{"formula": "alpha-MoB2", "sg": "P6/mmm", "case": "+3% biaxial strain in the (11-20) plane", "xc": "WC", "DOS within ~0.2 eV of E_F [states/eV per atom]": 0.526, "average electron speed at the Fermi level [10⁵ m/s]": 6.071, "elastic strain energy [meV/atom]": 29.27, "average in-plane stress (tensile positive) [GPa]": 17.26}
{"formula": "Mo₂VO₈", "sg": "C2/m, monoclinic", "case": "on the lattice of TaMo2O8", "xc": "DFT-LDA", "DOS within ~0.4 eV of E_F [states/eV per atom]": 0.311, "spin polarisation in the vicinity of the Fermi level [%]": 44.53, "largest atomic spin magnetic moment [μ_B]": 0.656}
{"formula": "PbCdLi₂O₄", "sg": "P2/m, monoclinic", "xc": "MS0", "computed band gap [eV]": 1.03}
{"formula": "Mg₃Ni₆V₂Ta", "sg": "Cmmm, orthorhombic", "xc": "r2SCAN+rVV10", "DOS within ~0.4 eV of E_F [states/eV per atom]": 0.724}
{"formula": "C4H21NO6", "sg": "P21/m", "case": "at 0.5 GPa", "xc": "DFT-LDA", "remark": "doubtful: the cell isn't fully relaxed", "volume per atom [Å³/atom]": 6.4, "observed": "C4H21NO6 (P21/m) at ambient pressure: volume 8.27 Å³/atom (100 K, diffraction)"}
{"formula": "WV₂HfO₁₀", "sg": "P4, tetragonal", "case": "at 2.5 GPa", "xc": "HSE", "strong-absorption onset (α = 10 μm⁻¹) [eV]": 4.556, "reflectance R at λ = 589 nm [%]": 14.27, "real part of the complex refractive index at 589 nm": 2.214, "imaginary part of the refractive index at 589 nm": 0.000, "real part of the complex refractive index at 193 nm": 1.983, "imaginary part of the refractive index at 193 nm": 1.351}
{"formula": "C₇H₇ClO₄", "sg": "P1̄, triclinic", "case": "at 1 GPa", "xc": "DFT-LDA", "remark": "doubtful", "m_h* (harmonic average over directions) [m_0]": 4.013}
{"formula": "GaBa₂SbO₆", "sg": "Fm3̄m, cubic", "xc": "HSE", "computed band gap [eV]": 2.17}